Simulation summary

wurtzite ZnTe by PBE0@PBE -> calculated band gap Eg 2.61 eV; vs experiment: ZnTe (P63mc): band gap 2.3 eV (nanostructure, micro-photoluminescence of single nanowires at room temperature)